DFT results

SrCaMg2Si2 (space group P4mm) by r2SCAN → volume per atom 25 Å³/atom
TaCl₄ (space group Immm) by PBE → volume per atom 32 Å³/atom [measured: TaCl4 (C2/m): volume = 24.57 Å³/atom (diffraction)]